Benchmark for NaVO3 (Pnma)

Volume: calculated: DFT (r2SCAN) 14.56 Å³/atom; DFT (PBE) 14.72 Å³/atom | expt.: 13.85 Å³/atom (diffraction)
Density: calculated: DFT (r2SCAN) 2.78 g/cm³; DFT (PBE) 2.65 g/cm³ | expt.: 2.92 g/cm³ (β, metamunirite, calculated from unit cell, X-ray); 2.877 g/cm³ (β, metamunirite, synthetic, specific gravity)